DFT results

CeCo2Si2 (space group I4/mmm) by r²SCAN => V/N 15.2 A^3/atom; vs observed: volume = 15.34 Å³/atom (diffraction)
LiMoF4 (space group I41md) by r²SCAN+U => maximum local moment m_max 1.69 Bohr magnetons, saturation magnetic polarisation Js 0.00 T, lowest energy among non-FM spin configurations, referenced to FM -1 meV per magnetic atom
ScIBr (space group P-1) by r²SCAN+rVV10 => E_f -1.53 eV per atom
HfNbTe (space group P4/nmm) by r²SCAN+rVV10 => energy of exfoliation 28.6 meV/Å²
Gd2BeO4 (space group Pnma) by r²SCAN => maximum local moment m_max 6.84 Bohr magnetons, saturation magnetic polarisation Js 0.00 T, lowest energy among non-FM spin configurations, referenced to FM -2 meV per magnetic atom
Ba3Ho2O6 (space group R-3c), compare: mixture by RPBE (remark: 4f levels left out) => volume calculated with the RPBE functional 18.89 A^3/atom, energy of formation E_f at the RPBE level -2.830 eV per atom
Sr4FeScO8 (space group P4/mmm) by r²SCAN => maximum local moment m_max 2.86 Bohr magnetons, saturation magnetic polarisation Js 0.25 T, magnitude of the spin polarization at the Fermi level 85 %, lowest energy among non-FM spin configurations, referenced to FM 15 meV per magnetic atom
TlPdSb2O8 (space group Immm) by a learned potential, on a structure that the potential relaxed and DFT didn't => volume after relaxation with a machine-learning interatomic potential instead of DFT 12.18 A^3/atom, MLFF formation energy E_form of the MLFF-optimised structure without DFT re-optimisation -1.155 eV per atom, ML-potential decomposition energy (negative if stable, structure relaxed by the potential and not by DFT) 50 meV/atom
LiYSiO4 (space group I-4) by r²SCAN => E_f -3.17 eV per atom
C4N6 (space group Cmce) by r²SCAN+rVV10 => calculated density 1.65 g/cm³, energy relative to competing phases 712 meV/atom, energy of cohesion 5.28 eV per atom
Ti2CuSi (space group Cmcm) by r²SCAN => V/N 14.5 A^3/atom
NaFeRhO4 (space group Pc) by r²SCAN+U => calculated density 4.62 g/cm³